Simulation summary

zinc blende Si₀.₅Ge₀.₅ (at 3 gigapascals) was studied in PBE0-1/3, where its calculated band-gap energy equals 2.17 eV. Experiment gives Si0.5Ge0.5 (alloy, amorphous) an optical gap of 1.43 eV (film, hydrogenated a-Si,Ge:H, about 50 at.% Ge, magnetron sputtered, Tauc plot).
Within HSE06, Al5As4Sb (Imm2) is found to have a calculated direct gap Eg,dir of 1.580 eV.
In3NAsSb (Cm) was studied in WC, where its average DOS within approximately ±0.4 eV of the Fermi level equals 0.198 states/eV per atom.
Within HSE06, HfTaIn₄ (P4/mmm) is found to have a volume per atom of 22.4 Å3/atom.
Within HSE06, monoclinic HfO2 (P21/c) is found to have a calculated band-gap energy of 5.66 eV. As measured, it has a band gap of 5.7 eV (monoclinic).
CuAs₃O₈ (C2/m) was studied in HSE12s (remark: doubtful: it relaxed to a cell whose proportions differ from the given one's by over 8%), where its volume per atom equals 14.1 Å3/atom.
Within r²SCAN+rVV10, SnSb₂Te₄ (R3̄m) (ε_[11̄00] = -1%, uniaxial) is found to have a volume per atom of 32.5 Å3/atom. Experimentally, unstrained SnSb2Te4 (R-3m) has a volume of 31.94 Å³/atom (diffraction).
SrTaIr (P4/nmm) was studied in PET-OMAD-S (machine-learned potential), where its E_f equals -0.33 eV/atom.
Rb₂TeO₄ (I4/mmm) was studied in HSE06, where its E_f equals -1.31 eV/atom.
Within vdW-DF-cx, ScInY₂N₄ (C2/m) is found to have a calculated band-gap energy of 0.88 eV.
ScYN₂ (Pmm2) was studied in PET-OMat-S (machine-learned potential) (remark: without LO-TO splitting), where its highest-frequency Γ mode without LO–TO splitting equals 600 cm⁻¹.
Within HSE06, Mg4ZnO5 (Immm) (-1% biaxial strain in the (010) plane) is found to have a calculated band-gap energy of 5.32 eV.
Within GGA-PBEsol, CsRbAuF₆ (Cm) (+2% equibiaxial strain in (010)) is found to have a volume per atom of 18.6 Å3/atom.
Ta₂NbSi₂C₅ (P3m1) was studied in HSE06, where its calculated band-gap energy equals 0.00 eV.
ordered Mg₀.₇₅Cd₀.₂₅Se (P4̄3m) was studied in GGA-PBEsol, where its bulk modulus K equals 49 GPa.
Within HSE06, SrPd₂Ga (R3̄m) is found to have an E_f of -0.83 eV/atom.
Within r²SCAN, Zn₄CuSi (P4/mmm) is found to have an E_f of 0.08 eV/atom.
Within r²SCAN+D3(BJ), TeCl3 (Cm) (at 6 GPa) is found to have a calculated band-gap energy of 2.82 eV.
Al₈N₅P₃ (P3m1) was studied in PET-OMat-S (machine-learned potential), where its E_f equals -0.87 eV/atom.
Within GGA-PBEsol, Sc₃AlSi₂ (Immm) is found to have a lowest zone-centre optic mode frequency (negative when imaginary) of 151.2 cm⁻¹.
Within GAM, In₅GaAs₂P₄ (C2) is found to have a volume per atom of 26.7 Å3/atom.
ZrPtNiZn (I4̄m2) was studied in r²SCAN (remark: without LO-TO splitting), where its highest-frequency Γ mode without LO–TO splitting equals 205 cm⁻¹.
Na₂PbHgCl₆ (R3) (ε_[11̄00] = -1.5%, uniaxial) was studied in GGA-PBEsol, where its εs equals 12.4.
Ti3Ge (Pm-3m) was studied in PET-MAD-S 1.6 (machine-learned potential) (remark: without LO-TO splitting), where its highest-frequency Γ mode without LO–TO splitting equals 246 cm⁻¹.
Within GGA-PBEsol, full-Heusler Co₂FeSi (+1.5% equibiaxial strain in (001)) is found to have an average DOS within approximately ±0.2 eV of the Fermi level of 1.156 states/eV per atom, a Fermi-surface average of vF of 2.186 10⁵ m/s, a degree of spin polarisation around EF of -67.49 %, a maximum site-projected spin moment of 2.729 μB, a strain energy per atom of 3.814 meV/atom and an average in-plane stress (tensile positive) of 3.527 GPa. When unstrained Co2FeSi (L2_1 full Heusler, Fm-3m) is measured, the ordered moment is 2.6 μB (for Fe, 300 K, XMCD at L2).
MgGeTe₂ (R3̄m) was studied in optB88-vdW, where its bulk modulus K equals 51 GPa.
Within LDA, HgZn₄Te₄S (I4̄) is found to have a lowest zone-centre optic mode frequency (negative when imaginary) of 47.68 cm⁻¹.
Within PET-MAD-S 1.6 (machine-learned potential), Si3Ge2Sn (I-4m2) (remark: without LO-TO splitting) is found to have a highest-frequency Γ mode without LO–TO splitting of 459 cm⁻¹.
Within HISS, VCuAl₂ (P4/mmm) (same cell size and shape as VPtAl₂) is found to have a calculated band-gap energy of 0.00 eV.
Within GGA-PBEsol, Ca6AgAuGa4 (I4/mmm) is found to have an average DOS within approximately ±0.4 eV of the Fermi level of 0.508 states/eV per atom.
Cd₂MgHg₂ZnS₆ (Cm) (-3% equibiaxial strain in (001)) was studied in HSE06, where its calculated direct gap Eg,dir equals 1.816 eV.
In2Al4As3PSb2 (C2) was studied in GGA-PBEsol, where its volume per atom equals 26.0 Å3/atom.